tetragonal Ba$_2$LuO$_3$F in P4/nmm, #129; SevenNet-l3i5 (machine-learned potential); energy of formation: -3.26 eV/atom
monoclinic ZnN$_4$H$_8$Cl$_2$ in C2/m, #12; DFT-PBEsol; onset of strong absorption (10 per μm): 5.419 eV; reflectance at 589 nm: 9.490 %; refractive index at 589 nm: 1.890; extinction coefficient at 589 nm: 0.000; refractive index at 193 nm: 2.351; extinction coefficient at 193 nm: 0.552
monoclinic Sr$_2$YScAg$_4$Zn$_4$ in C2/m, #12, +2.25% [001]/[010] shear strain; DFT-HSE06; density of states within about 0.4 eV of the Fermi level: 0.639 states/eV per atom; energy relative to the unstrained cell: 0.298 meV/atom; shear stress: 0.196 GPa
rhombohedral SiBiTe$_3$ in R$\bar{3}$, #148; r2SCAN+D3(BJ); calculated band gap: 1.04 eV; vs experiment: band gap 0.25 eV (infrared absorption edge)
rhombohedral SbGaSe$_2$Te in R3m, #160, external pressure of 8 GPa; r2SCAN+D3(BJ); volume: 22.5 Å³/atom
orthorhombic NbGe$_2$ in Pnma, #62; MACE-MPA-0 (machine-learned potential); shear modulus (Hill average): 96.49 GPa; Young's modulus (Hill average): 241.6 GPa; Poisson's ratio (Hill average): 0.252; longitudinal speed of sound in a polycrystal: 6.166 km/s; transverse speed of sound in a polycrystal: 3.550 km/s; elastic Debye temperature: 454.5 K
cubic TiIrCoCu in F$\bar{4}$3m, #216, same cell size and shape as TiIrCoAl; DFT (LDA); density of states within about 0.2 eV of the Fermi level: 1.272 states/eV per atom; mean Fermi velocity: 2.048 10⁵ m/s; spin polarisation near the Fermi level: -25.13 %; largest spin moment on one atom: 0.313 μB
orthorhombic CuZn$_2$AlTe$_4$ in Aem2, #39; r2SCAN0; calculated band gap: 2.76 eV
rhombohedral VPbO$_2$ in R$\bar{3}$m, #166, tetrahedral magnetic structure; DFT-PBEsol (remark: doubtful); energy relative to the parallel start: 71.32 meV per V atom
In4AlPBi4 in Imm2, on the lattice of In4AlPSb4; DFT-r2SCAN; mean distance to the nearest neighbour: 2.673 Å; mean distance from the Bi site to its 4 nearest neighbours: 2.817 Å
K2MoBr5I in I4mm; mBEEF; net moment: 0.22 μB/atom
tetragonal MnCoCu₂Te₄ in No. 111; BEEF-vdW; density of states within about 0.4 eV of the Fermi level: 0.630 states/eV per atom; largest spin moment on one atom: 3.332 μB
monoclinic C$_3$H$_9$ClSi in P2$_1$/m, #11; DD-RSH-CAM; calculated smallest direct gap: 9.780 eV
orthorhombic Sc$_2$AlSb in Cmcm, #63; MACE-MPA-0 (machine-learned potential); volume: 23.8 Å³/atom
Ag3Co3Al in R3m; DFT-r2SCAN; net moment: 0.70 μB/atom
Y2In2Ge2N in I4/mmm; MS2; density of states within about 0.2 eV of the Fermi level: 0.348 states/eV per atom
tetragonal LuNb$_2$Al$_4$ in I4/mmm, #139; MACE-MPA-0 (machine-learned potential) (remark: without LO-TO splitting); top optical phonon: 332 cm-1
orthorhombic ZrPt$_6$Ag in Cmmm, #65, Cmmm ordering; DFT-r2SCAN; volume: 16.0 Å³/atom
tetragonal FeCo$_2$Ni$_9$ in P4/mmm, #123, external pressure of 8 GPa; DFT-r2SCAN; net moment: 1.13 μB/atom
rhombohedral Pd$_3$Au$_2$Sn$_3$ in R$\bar{3}$m, #166; DFT-PBEsol; lowest optical phonon at the zone centre (negative if imaginary): -35.95 cm⁻¹
rhombohedral Zr$_4$C$_3$P in R$\bar{3}$m, #166; DFT (LDA); volume: 13.8 Å³/atom
rhombohedral PbZn$_6$S$_7$ in R3m, #160, same cell size and shape as CdZn$_6$S$_7$; DFT-PBEsol; mean electron mass: 1.05 m_e
Y2GaInN4 in Cmmm; PET-OMAD-S (machine-learned potential); volume: 13.2 Å³/atom
tetragonal Zr$_2$MoGe$_2$ in P4/mbm, #127, +1% biaxial strain parallel to (100); DFT-r2SCAN; volume: 18.0 Å³/atom